DFT results

Calculations on orthorhombic VTiGe2Si2 in F222 (lattice fixed to that of TiTaGe2Si2) with PBE yield a density of states within about 0.2 eV of the Fermi level of 0.399 states/eV per atom. With PBE, we obtain for tetragonal Al5RuW2 in P4/mmm a density of states within about 0.2 eV of the Fermi level of 0.557 states/eV per atom. Calculations on trigonal NiRu2Co in P3m1 with LDA yield a volume of 11.8 Å³/atom. Calculations on α-AlNaO2 (uniaxial strain ∥ [1-100]: +1%) with revPBE (remark: doubtful) yield a hole mass (harmonic mean over directions) of 2.455 m_e. Calculations on tetragonal PtMnAs in P42/mmc (lattice fixed to that of MnPtSb) with rev-vdW-DF2 yield a net magnetic moment of 1.51 μB/atom. With PBE, we obtain for trigonal Ge3C in P3m1 a density of states within about 0.2 eV of the Fermi level of 0.134 states/eV per atom. Calculations on orthorhombic HfSrO3 in Cmcm with HSE06@PBE yield a calculated band gap of 5.79 eV. As measured, HfSrO3 (cubic perovskite, Pm-3m) has a band gap of 6.1 eV. With HSE06, we obtain for Cd3MnAs2I2 in P3m1 (spins alternating (0001) planes) a calculated band gap of 0.49 eV. Calculations on Nd11Mn4In9 in Cmmm with PBE yield a volume of 26.8 Å³/atom. Calculations on monoclinic Ge2CdZnO4 in Cm with rVV10 (remark: doubtful: it includes the strain energy of another functional's geometry) yield a formation energy of -1.27 eV/atom. Calculations on hexagonal SnTi2 in P63/mmc (pressurized to 2.5 GPa) with revPBE (remark: doubtful) yield a density of states within about 0.2 eV of the Fermi level of 0.510 states/eV per atom. With r2SCAN, we obtain for Rb2MnNiF6 in R3m a largest spin moment on one atom of 4.590 μB. With PBEsol, we obtain for zinc-blende SiC (under biaxial strain of +0.5% in the (111) plane) a volume of 10.4 Å³/atom. Measurements on unstrained SiC (F-43m) find a volume of 10.35 Å³/atom (diffraction). With PBE, we obtain for akimotoite (MgSiO3) in R-3 (-3% biaxial strain in the (0001) plane) a volume of 8.6 Å³/atom. Experimentally, unstrained MgSiO3 (R-3) has a volume of 8.75 Å³/atom (diffraction). Calculations on tetragonal SnHfO4 in P-4m2 with revPBE (remark: doubtful: it includes the strain energy of another functional's geometry) yield a formation energy of -2.29 eV/atom. With LDA, we obtain for orthorhombic NbTaN2 in Imm2 a lattice constant a of 2.873 Å, a lattice constant b of 2.874 Å, a lattice constant c of 10.18 Å, a density of 11.93 g/cm³ and a mean distance to the nearest neighbour of 2.196 Å.